Calculated properties

1. BiAsPI (P3m1), at 0.5 gigapascals: PBE+D3 volume 27 Å^3/atom
2. rock-salt hafnium monocarbide (Fm-3m), (001)-plane biaxial strain: -3%: GGA-PBE volume 12 Å^3/atom
3. WMoN2 (P3m1): PET-OMAD-S (machine-learned potential) volume 11 Å^3/atom
4. Ba4PbSn5O15 (P4/mmm): PET-OMAD-S (machine-learned potential) volume 14 Å^3/atom
5. cubic perovskite SrNbO3 (Pm-3m), at 5 gigapascals: r2SCAN+SOC volume 13 Å^3/atom [measured: SrNbO3 (Pnma) at ambient pressure: volume = 13.07 Å³/atom (diffraction)]
6. Ca3Ga (Fm-3m): r2SCAN+D4 volume 30 Å^3/atom
7. tripotassium arsenide (Fm-3m), (110)-plane biaxial strain: -1%: GGA-PBEsol volume 32 Å^3/atom [measured: unstrained K3As (P63/mmc): volume = 36.99 Å³/atom (diffraction)]
8. manganese monosulfide (R-3m), (0001)-plane biaxial strain: -0.8%: GGA-PBEsol volume 16 Å^3/atom [measured: unstrained MnS (F-43m): volume = 21.95 Å³/atom (diffraction)]
9. SnGeSi (Imm2), (100)-plane biaxial strain: -1.6%: r²SCAN volume 25 Å^3/atom
10. Pb2P2S7 (C2), uniaxial [001] strain of +0.5%: GGA-PBE (remark: doubtful: it relaxed to a cell whose proportions differ from the given one's by over 8%) volume 27 Å^3/atom
11. ordered GaAs0.5Sb0.5 (Pmc21): SevenNet-0+D3(BJ) (machine-learned potential) volume 26 Å^3/atom
12. BFO (R3m): r²SCAN (remark: doubtful) volume 13 Å^3/atom [measured: BiFeO3 (R3c): volume = 12.47 Å³/atom (295 K, diffraction)]